Calculated properties

formula & space group & case & method & remark & result & experiment \\
\hline
MgAg₂GeS₄ & I4̄ & - & PBEsol & - & formation energy -0.6 eV per atom & - \\
Sn₂S₃Se & Imm2 & under biaxial strain of +1.5% in the (001) plane & HSE06@PBE & - & computed band gap 1.5 eV & - \\
Pd₆Si₂Ge & P6̄2m & - & SevenNet-0 (machine-learned potential) & doubtful: it relaxed to a cell whose proportions differ from the given one's by over 8% & energy relative to the P-6 order 26.18 meV/atom & - \\
AlGa₃P₃As & Cm & -3% uniaxial deformation along [010] & HSE06@PBE & - & computed band gap 1.8 eV & - \\
ZrHfBa₂O₆ & P4/mmm & +1.5% uniaxial deformation along [001] & PBE & - & energy relative to the unstrained cell 2.719 meV/atom; uniaxial stress, positive in tension 3.634 GPa & - \\
hafnium titanate & P4/mmm & in the unit cell of HfZrO₄ & PBEsol & without LO-TO splitting & highest zone-center phonon 633 cm⁻¹ & - \\
SnCdMg₂O₄ & Pm & - & SevenNet-0+D3(BJ) (machine-learned potential) & - & volume 13 Å³ per atom & - \\
copper monoxide & P4₂/mmc & (001) biaxial strain, ε∥ = +1.6%, ε⊥ = 0 & PET-MAD-S 1.6 (machine-learned potential) & - & energy relative to the unstrained cell 4.631 meV/atom; mean in-plane stress, positive in tension 4.252 GPa & - \\
KNaZn2F6 & Fm-3m & at 12 GPa & PET-OMAD-S (machine-learned potential) & - & volume 12 Å³ per atom & - \\
Al₃ScLa₂O₉ & Cmmm & in the unit cell of La₂YAl₃O₉ & r²SCAN & - & computed smallest direct gap 2.828 eV & - \\
SnSiGe₂ & P4̄m2 & +3.6% strain along the [001] axis, no transverse cell relaxation & PET-MAD-S 1.6 (machine-learned potential) & - & energy relative to the unstrained cell 9.478 meV/atom; uniaxial stress, positive in tension 3.345 GPa & - \\
Zn₅MgTe₆ & R3 & - & PBE & - & hole mass (harmonic mean over directions) 0.239 m_e & - \\
NbBiCa₂O₆ & I4/m & - & PBEsol & - & hole mass (harmonic mean over directions) 0.441 m_e & - \\
InAlN2 & R3m & - & PBEsol & - & volume 13 Å³ per atom & - \\
WZ gallium monoarsenide & - & under biaxial strain of -1.5% in the (0001) plane & HSE06 & - & computed smallest direct gap 1.360 eV & unstrained GaAs (sphalerite, F-43m): band gap 1.43 eV (at Γ) \\
Hf₂MgO₅ & Cmcm & -1.6% uniaxial deformation along [010] & SevenNet-0 (machine-learned potential) & - & volume 13 Å³ per atom & - \\
Fe3Co4Ni5 & P2/m & +1.5% shear strain between [001] and [010] & PBEsol & - & density of states within about 0.4 eV of the Fermi level 0.906 states/eV per atom; spin polarisation near the Fermi level -41.82 %; largest spin moment on one atom 2.651 μB; energy relative to the unstrained cell 1.302 meV/atom; shear stress 2.639 GPa & - \\
AlIn₄P₅ & R3m & (0001) biaxial strain, ε∥ = -3%, ε⊥ = 0 & LDA & - & energy relative to the unstrained cell 25.60 meV/atom; mean in-plane stress, positive in tension -6.099 GPa & - \\
titanium monosilicide & Cmmm & -0.8% uniaxial deformation along [001] & LDA (VWN) & - & computed band gap 0.0 eV & unstrained TiSi (Pnma): band gap 0 eV (metallic, no gap) \\
tin antimonide & P4/mmm & - & r²SCAN & - & volume 29 Å³ per atom & SnSb (Fm-3m): volume 28.79 Å³/atom (diffraction) \\
Rb₂GeSe₃ & C2/m & -1.6% uniaxial deformation along [001] & PBEsol & - & lattice constant a 13.81 Å; lattice constant b 7.080 Å; lattice constant c 9.826 Å; density 3.987 g/cm³; mean distance to the nearest neighbour 2.688 Å; shortest distance from Se to its first shell of neighbours 2.309 Å & Rb2GeSe3 (C2/m): a = 13.885, b = 7.133, c = 9.984 Å (X-ray diffraction, on the paper's own axes) \\
ilmenite-type manganese metatitanate & - & - & HSEsol & not the ground state & magnetic moment 1.0 μB per atom & - \\
2H-zinc monoselenide & - & under biaxial strain of -1.5% in the (0001) plane & PBE & - & hole mass (harmonic mean over directions) 0.269 m_e; energy relative to the unstrained cell 3.515 meV/atom; mean in-plane stress, positive in tension -1.706 GPa & unstrained ZnSe (phase not stated): hole mass 0.6 m_e (300 K, zincblende and wurtzite not distinguished) \\
beta-beryllium monoxide & - & - & Tersoff (force field) & - & volume 8 Å³ per atom & volume 6.97 Å³/atom (diffraction) \\